Compound & Space group & System & experimental value & Method & Remark & Result \\
\hline
vanadium dioxide (VO2) & Pmc21, No. 26 & - & - & revTPSS & not the ground state; doubtful: the cell's symmetry or starting geometry may have kept it from a lower structure & largest spin moment on one atom 0.919 μB \\
MnMg3SeTe3 & Amm2 & at 4 GPa & - & GGA-PBEsol & - & largest spin moment on one atom 4.085 μB \\
Mg3VO4 & Pm-3m, No. 221 & - & - & vdW-DF-C09 & - & largest spin moment on one atom 2.369 μB \\
Na2Li2VO4 & Cmcm, No. 63 & - & - & r²SCAN & - & largest spin moment on one atom 0.910 μB \\
α-bismuth ferrite & - & under an applied pressure of 5 GPa & BiFeO3 (rhombohedrally distorted perovskite, R3c) at ambient pressure: ordered moment 4.11 μB (single crystal, for Fe) & r²SCAN & - & largest spin moment on one atom 3.954 μB \\
CoZnGe4 & I4/mcm & - & - & GGA-PBE & - & largest spin moment on one atom 0.000 μB \\
CdCrGeO5 & C2/c, No. 15 & - & - & PBE+U & - & largest spin moment on one atom 2.230 μB \\
nickel phosphorus trisulfide (NiPS3) & C2/m, No. 12 & ε_biax = -0.75% in the (001) plane & unstrained NiPS3 (monoclinic layered honeycomb, C2/m): ordered moment 1.05 μB (for Ni, quoted from earlier experiment) & DFT-LDA & - & largest spin moment on one atom 1.024 μB \\
cuprous chromite (CuCrO2) & C2/m, No. 12 & uniaxial [001] strain of +1.6% & CuCrO2 (R-3m): ordered moment 2.8 μB (for Cr, give or take 0.2, the largest moment of an elliptical helix, at 5 K, by neutron diffraction, on a single crystal) & LDA+U & - & largest spin moment on one atom 2.837 μB \\
AgFeMn2O6 & R3, No. 146 & - & - & r²SCAN & - & largest spin moment on one atom 3.701 μB \\
Sr4ZrCr3O12 & Cmmm, No. 65 & - & - & PBE+U & - & largest spin moment on one atom 2.100 μB \\
Zr2VWTe8 & - & two-dimensional crystal & - & r²SCAN & not the ground state; doubtful & largest spin moment on one atom 1.863 μB \\
Mn2IrCu & C2/m, No. 12 & lattice parameters set to Mn2IrPd values & - & GGA-PBE & - & largest spin moment on one atom 3.122 μB \\
cadmium manganite (CdMn2O4) & I41/a, No. 88 & - & - & DFT-LDA & not the ground state & largest spin moment on one atom 3.876 μB \\
MoVSe4 & P-6m2 & - & - & rev-vdW-DF2 & - & largest spin moment on one atom 0.763 μB \\
Zn3Fe4O6F6 & I-42m, No. 121 & - & - & r²SCAN & - & largest spin moment on one atom 3.890 μB \\
Eu3Co6Al2 & Im-3m, No. 229 & - & - & PBE+U & - & largest spin moment on one atom 6.800 μB \\
cubic perovskite KMnF3 & Pm-3m & spins ferromagnetic & KMnF3 (perovskite, Pm-3m): ordered moment 5 μB (for Mn) & GGA-PBEsol & - & largest spin moment on one atom 4.145 μB \\
RbNa2Fe2F7 & I4/mmm, No. 139 & - & - & PBE+U & - & largest spin moment on one atom 3.760 μB \\
GeCrTe3 & - & two-dimensional crystal, +2.4% equibiaxial in-plane strain & - & HSE & - & largest spin moment on one atom 3.483 μB \\
Ba2LaRuO6 & R-3, No. 148 & - & Ba2LaRuO6 (P-1): ordered moment 1.96 μB (powder, for Ru, neutron diffraction) & r²SCAN & - & largest spin moment on one atom 2.099 μB; energy relative to the P-1 structure 0.07 meV/atom \\
Zn2CrMnF10 & P21/c, No. 14 & - & - & r²SCAN & - & largest spin moment on one atom 3.760 μB \\
CuFeGe2O6 & C222, No. 21 & - & - & PBE+U & - & largest spin moment on one atom 4.190 μB \\
EuPd2Sn2 & P4/nmm, No. 129 & - & - & GGA-PBEsol & - & largest spin moment on one atom 6.518 μB \\